RaB₂H₆ [No. 160] was studied in N12, where its effective mass of electrons equals 0.93 m_0. Nb5Al3 [Cmmm] (on the lattice of Nb5In3) was studied in DFT (PBEsol), where its D(E) averaged from about 0.2 eV below to about 0.2 eV above EF equals 0.719 states/eV per atom. Ag2ZnSiSSe3 [Cm] (-0.8% biaxial strain in the (100) plane) was studied in r2SCAN+D3(BJ), where its strain energy equals 0.842 meV per atom and its mean in-plane stress σ∥ (positive = tensile) equals -0.735 GPa. Within r2SCAN meta-GGA, BaZnOSe [No. 63] is found to have a volumetric mass density of 5.904 g/cc, an average nearest-neighbor distance of 2.325 Å, a cell length a of 4.079 Å, a b-axis lattice constant of 13.26 Å, a c-axis lattice parameter of 6.190 Å and a ⟨dNN⟩ (Se site, 2-fold coordination) of 2.433 Å. NbIrCu₄ [No. 216] was studied in r2SCAN-L (remark: doubtful: the average over energy may be far from the value at the Fermi level itself, and can even change the other way), where its D(E) averaged from about 0.2 eV below to about 0.2 eV above EF equals 0.224 states/eV per atom. Within r2SCAN meta-GGA, Hg₃Zn₄Se₇ [No. 119] is found to have an effective mass of electrons of 0.05 m_0. Al₅P₄Sb [No. 119] was studied in r2SCAN meta-GGA, where its ΔEf equals -0.61 eV atom⁻¹. V₂H [No. 21] was studied in PET-OMAD-S (machine-learned potential), where its wavenumber of the lowest-lying optical phonon at the Brillouin zone centre (negative if imaginary) equals 102.8 cm^-1. Sc₆WO₁₂ [No. 148] (+5.4% shear, axes [11̄00] and [0001]) was studied in HSE06 hybrid DFT, where its computed lowest direct band-gap energy E_dir equals 4.853 eV, its strain energy equals 10.56 meV per atom and its shear stress σs equals 5.547 GPa. Within HSE12s+SOC, YScCu₂Ge₂ [No. 156] is found to have a computed band gap of 0.00 eV. Within r2SCAN meta-GGA, Pt₅InP [No. 123] is found to have a wavenumber of the lowest-lying optical phonon at the Brillouin zone centre (negative if imaginary) of 56.13 cm^-1. Sr₂CdSb₂ [No. 36] (uniaxially strained by +1% along [001]) was studied in r2SCAN meta-GGA, where its computed band gap equals 1.06 eV. Ta4Mo3 [P6/mmm] was studied in SevenNet-l3i5 (machine-learned potential), where its Voigt–Reuss–Hill shear modulus equals 43.40 GPa, its Hill-averaged Young's modulus equals 122.5 GPa, its C11 equals 309.4 GPa, its C12 equals 226.9 GPa, its C13 equals 179.9 GPa and its C33 equals 289.9 GPa. Within DFT (PBEsol), InGa₄AlN₆ [No. 156] is found to have an effective mass of electrons of 0.16 m_0. Within HSE06 hybrid DFT, SrS₄ [No. 15] is found to have a computed band gap of 0.00 eV. YPd2As2 [P-3m1] was studied in HSE06 hybrid DFT, where its computed band gap equals 0.00 eV. Within PET-OMat-S (machine-learned potential), A15 Cr₃Si (remark: without LO-TO splitting) is found to have an ω_max(Γ) of 411 cm^-1. rocksalt AlN was studied in TASK, where its computed lowest direct band-gap energy E_dir equals 7.617 eV. As measured, AlN (F-43m) has a smallest direct gap of 5.93 eV (film, spectroscopic ellipsometry). Bi₂SiO₅ [No. 36] (uniaxially strained by -3% along [100]) was studied in r2SCAN meta-GGA, where its ε(0) equals 35.6. When unstrained Bi2SiO5 (orthorhombic, Cmc21) is measured, the static permittivity is 30. Within HSE06 hybrid DFT, FrScSe₂ [No. 194] is found to have an effective mass of electrons of 0.50 m_0. ScInN₂ [No. 59] (pressurized to 2 GPa) was studied in DD-RSH-CAM, where its computed lowest direct band-gap energy E_dir equals 3.146 eV. AlY₂LuO₆ [No. 156] was studied in HSE06 hybrid DFT, where its computed lowest direct band-gap energy E_dir equals 4.812 eV. half-Heusler LiZnAs was studied in DFT (PBEsol) (remark: doubtful), where its ε(0) equals 18.2. Measurements on LiZnAs (F-43m) find a static permittivity of 10 (zincblende). Within rev-vdW-DF2, Ti₂Rh [No. 139] is found to have a D(E) averaged from about 0.2 eV below to about 0.2 eV above EF of 0.474 states/eV per atom and an average Fermi velocity of 4.119 10⁵ m/s.